At the DFT-PBEsol level, PbSn3Te4 in Pm-3m shows a ρ_calc of 7.052 g cm⁻³, an average nearest-neighbor distance ⟨dNN⟩ of 3.162 Å, a lattice parameter a of 6.323 Å, a mean separation ⟨d⟩ between lead and its 6 closest neighbors of 3.162 Å and a mean separation ⟨d⟩ between tin and its 6 closest neighbors of 3.162 Å.
At the DFT-PBEsol level, Li4NCl in R-3m (under biaxial strain of -0.5% in the (0001) plane) shows an E_strained − E_unstrained of 0.233 meV/atom and an avg. in-plane stress (+ = tension) of -0.587 GPa.
At the r2SCAN+rVV10 level, Sn2HfSiO8 in Cmmm shows an average volume per atom of 11.0 Å³/atom.
According to PET-OMAD-S (machine-learned potential), GaTi2N in R-3m (at p = 10 GPa) has a min. optical phonon freq. at Γ (imag. as negative) of 150.6 cm^-1.
At the SevenNet-l3i5 (machine-learned potential) level, Al4Cu in R-3m shows a C44 of 29.72 GPa, a polycrystalline Poisson's ratio ν (Hill average) of 0.362, an isotropic aggregate VP of 5.852 km/s, a vt (polycrystal) of 2.721 km/s and a Debye temperature derived from elastic moduli of 368.2 K.
According to HSE12s, In in Cmcm has a mean density of states in a window of roughly ±0.2 eV centred on EF of 0.422 states/eV per atom.
At the DFT-r2SCAN level, Ga2InBSb4 in R3m shows an average volume per atom of 27.7 Å³/atom.
At the BEEF-vdW level, Na2HgCl4 in Cmmm shows a formation energy per atom of -1.40 eV atom⁻¹.
At the rVV10 level, ZnAsS3 in C2/m (under biaxial strain of +0.5% in the (001) plane) shows an E_strained − E_unstrained of 0.436 meV/atom and an avg. in-plane stress (+ = tension) of 0.640 GPa.
At the PET-MAD-S 1.6 (machine-learned potential) level, Ta2W5 in I4/mmm shows a min. optical phonon freq. at Γ (imag. as negative) of 70.06 cm^-1.
According to DFT-r2SCAN, Cd5S2Se3 in R-3m has an average volume per atom of 21.9 Å³/atom.
At the DFT-r2SCAN level, Zr2Se in P63/mmc shows an average volume per atom of 21.9 Å³/atom. As measured, Zr2Se (Pnnm) has a volume of 19.91 Å³/atom (diffraction).
According to DFT-PBEsol, GaSiCN in P3m1 has a formation energy per atom of -0.47 eV atom⁻¹.
According to r2SCAN+D3(BJ), HgO in P3221 (remark: doubtful: two programs disagree under rev-vdW-DF2) has a mean κ_lat (T = 300 K) of 1.751 W/(m·K), a phonon thermal conductivity along the c-axis at 300 K of 2.199 W/(m·K) and an average κL at 300 K (isotopically pure) of 1.757 W/(m·K).
At the DFT-r2SCAN level, ZnFeRuTa in F-43m shows a formation energy per atom of -0.12 eV atom⁻¹.
At the MACE-MPA-0 (machine-learned potential) level, Pt8MoCrV2 in Fmmm (remark: not the ground state) shows an average volume per atom of 14.9 Å³/atom.